First-principles data

grattarolaite (Fe3PO7) (space group R3m, No. 160) | DFT (PBE) (remark: not the ground state) | volume: 12.3 Å3/atom; vs experimental value: volume = 11.54 Å³/atom (diffraction)
MoSSe (space group P3m1, No. 156), +1.5% biaxial strain in the (0001) plane, other dimensions held | PBE+D3(BJ) | hole effective mass mh* harmonically averaged over directions: 0.798 mₑ | E(ε) − E(0): 6.016 meV atom⁻¹ | avg. in-plane stress (+ = tension): 3.600 GPa